Simulation summary

HSE06+D3 run on C7H7BrN2S (P-1), at 2 GPa finished: cell parameter a = 5.082 Å, length of lattice vector b = 8.392 Å, unit cell dimension c = 9.144 Å, ρ = 2.018 g cm⁻³, mean NN distance = 1.188 Å; vs experimental value: C7H7BrN2S (P-1): a = 5.531, b = 8.532, c = 9.425 Å (single crystal, 100 K, single-crystal X-ray diffraction, on the paper's own axes)